{"compound": "Sc₃Zr₃Ru₃CuPt₂", "space_group": "Imm2, No. 44", "method": "DFT-LDA", "remark": "doubtful: it includes the strain energy of another functional's geometry", "ΔE_mix vs. F4̄3m ScZrRuPt and F4̄3m ScZrRuCu [meV atom⁻¹]": -13.04}
{"compound": "Cs3Na3As2", "space_group": "R-3m", "method": "HSE", "ΔE_f [eV per atom]": -0.37}
{"compound": "ZrAgCu₄", "space_group": "F4̄3m, No. 216", "method": "r²SCAN", "cell volume per atom [Å^3/atom]": 13.9}
{"compound": "GaAl₂N₃", "space_group": "I4̄m2, No. 119", "system": "+2.4% [100] uniaxial strain, lateral dimensions fixed", "method": "r²SCAN", "mean nearest-neighbor separation [Å]": 1.912, "minimum first-shell coordination distance d_min of Ga [Å]": 1.957, "distance from Ga to its farthest first-shell neighbor [Å]": 1.970}
{"compound": "A15 trivanadium silicide", "experimental value": "formation enthalpy = -185.6 kJ/mol (powder, calorimetry)", "method": "GGA-PBEsol", "ΔE_f [eV per atom]": -0.52}
{"compound": "Ba₂CaB₂S₆", "space_group": "C2/m, No. 12", "method": "r²SCAN", "ΔE_f [eV per atom]": -1.64}
{"compound": "AgCuGa₂O₄", "space_group": "P6̄m2, No. 187", "system": "(0001) in-plane biaxial strain of -1.2%", "method": "HSE", "theoretical smallest valence-to-conduction band gap at the same k-point [eV]": 3.109, "strain energy [meV atom⁻¹]": 3.339, "⟨σ_∥⟩ (tension positive) [GPa]": -3.963}
{"compound": "Pd₂GeSb", "space_group": "Pmc2₁, No. 26", "method": "PET-OMAD-S (machine-learned potential)", "cell volume per atom [Å^3/atom]": 17.8}